DFT results

Task: estimate the DFT-PBEsol result for AgLiIn2Te4 [C2].
Answer: cell volume per atom 32.5 A^3/atom

Task: estimate the DFT-HSE06 result for K2NiF4-type Ca<sub>2</sub>SiO<sub>4</sub>.
Answer: cell volume per atom 10.6 A^3/atom
In experiments on Ca2SiO4 (P21/c), the volume is 12.37 Å³/atom (diffraction).